At the PBEsol+D3(BJ) level, AlBP2 in P-4m2 (-1% uniaxial strain along [110]) shows a calculated smallest direct gap of 0.504 eV.
At the r2SCAN level, K2NiF4-type Ca2SiO4 ([110] axis strained uniaxially by +0.8%) shows a calculated smallest direct gap of 5.707 eV.
According to LAK, orthorhombic ordered Sn0.125Si0.875 in Pmm2, no. 25 (at a pressure of 1 GPa) has a calculated smallest direct gap of 0.888 eV.
At the HSE06 level, trigonal ordered Sc0.25Ga0.5Al0.25N in P3m1, no. 156 (-1.5% biaxial strain parallel to (0001)) shows a calculated smallest direct gap of 3.805 eV.
According to HSE06, Sr2SSe in R-3m has a calculated smallest direct gap of 3.781 eV.
When Mg0.5Zn0.5O (alloy, P63mc) is measured, the band gap is 4.5 eV (film). According to PBEsol, tetragonal ordered Mg0.5Zn0.5O in P-4m2, no. 115 (-1% biaxial strain parallel to (001)) has a calculated smallest direct gap of 1.617 eV.
According to HSE12, tetragonal HfTiN2O in I4mm, no. 107 (-1.6% biaxial strain parallel to (110)) has a calculated smallest direct gap of 2.683 eV.
According to B3PW91, cubic BaHfIrAl in F-43m, no. 216 has a calculated smallest direct gap of 1.518 eV and a median energy of the optical transitions of 2.637 eV.
At the HISS+SOC level, BaHfV2O8 in P-3m1 shows a calculated smallest direct gap of 5.573 eV.
At the DD-RSH-CAM level, monoclinic PbCd2ZnSe4 in Pm, no. 6 (-1.2% biaxial strain parallel to (001)) shows a calculated smallest direct gap of 2.251 eV.
At the PBEsol level, InGa5AlAs7 in R3m shows a calculated smallest direct gap of 0.197 eV.
At the DD-PBE0 level, Sr2YAgSe4 in P2/m (at 4 GPa) shows a calculated smallest direct gap of 2.169 eV.
At the r2SCAN level, orthorhombic FeRu3Ga12 in Amm2, no. 38 (+2.4% biaxial strain parallel to (001)) shows a calculated smallest direct gap of 0.635 eV.
At the r2SCAN0 level, monoclinic Al4N3P in Pm, no. 6 shows a calculated smallest direct gap of 2.455 eV.
According to WC, chalcopyrite-type CuPN2 has a calculated smallest direct gap of 2.287 eV.
At the vdW-DF3-opt1 level, cubic AlNbO4 in F-43m, no. 216 shows a calculated smallest direct gap of 4.905 eV.
According to HSE06, rhombohedral Na2TaBiO6 in R3, no. 146 has a calculated smallest direct gap of 3.209 eV.
In experiments on unstrained SiO2 (P42/mnm), the optical gap is 8.75 eV (single crystal, 290 K, optical absorption threshold). At the r2SCAN level, orthorhombic tridymite (SiO2) in C2221, no. 20 (+2% biaxial strain parallel to (100)) shows a calculated smallest direct gap of 6.204 eV.
According to SCAN+rVV10, Mg2Pb3S5 in R-3m (+2% uniaxial strain along [1-100], other dimensions held) has a calculated smallest direct gap of 1.201 eV.
According to revM06, rhombohedral ordered Mg0.4Zn0.6Se in R3m, no. 160 (lattice fixed to that of Mg2Zn3S5) has a calculated smallest direct gap of 5.019 eV.
According to r2SCAN, monoclinic ordered CsGeBr0.5Cl2.5 in Cm, no. 8 has a calculated smallest direct gap of 3.168 eV.
In experiments on unstrained Sb2S3 (Pnma), the smallest direct gap is 1.72 eV (single crystal, optical absorption). According to rVV10, stibnite Sb2S3 in Pnma, no. 62 (+1.5% biaxial strain parallel to (001)) has a calculated smallest direct gap of 1.141 eV.
At the DSH level, ilmenite-type ZnGeO3 in R-3 (-2.4% biaxial strain in the (0001) plane) shows a calculated smallest direct gap of 6.289 eV.
According to LDA, trigonal Sc2O2S in P-3m1, no. 164 (+3% biaxial strain parallel to (0001)) has a calculated smallest direct gap of 2.771 eV.
According to CAM-B3LYP, monoclinic HfZrSnS6 in Cm, no. 8 (+1% biaxial strain parallel to (001)) has a calculated smallest direct gap of 4.928 eV.
At the r2SCAN level, Mg2NaAlTe4 in I-42m (on the lattice of Mg2AgAlTe4) shows a calculated smallest direct gap of 3.186 eV.
According to HSE06, hexagonal KIF2 in P63/mmc, no. 194 (+1.5% biaxial strain parallel to (10-10)) has a calculated smallest direct gap of 2.992 eV, an energy relative to the unstrained cell of 1.076 meV/atom and a mean in-plane stress, positive in tension of 0.422 GPa.
According to HSE06, orthorhombic ordered Sn0.25Si0.75O2 in Pmmm, no. 47 (lattice fixed to that of GeSi3O8) has a calculated smallest direct gap of 6.394 eV.
At the evGW@r2SCAN level, Rb3BAs2 in C2/c (at 1.5 GPa) shows a calculated smallest direct gap of 3.288 eV.
At the r2SCAN+SOC level, monoclinic ordered PbCdS1.5Te0.5 in Pm, no. 6 ([010] axis strained uniaxially by +1.5%) shows a calculated smallest direct gap of 1.277 eV.
At the MGGAC level, tetragonal AgCdAsO4 in I-4, no. 82 (lattice fixed to that of AgZnAsO4) shows a calculated smallest direct gap of 1.751 eV.
According to HISS, orthorhombic VO2F in Imma, no. 74 has a calculated smallest direct gap of 1.885 eV.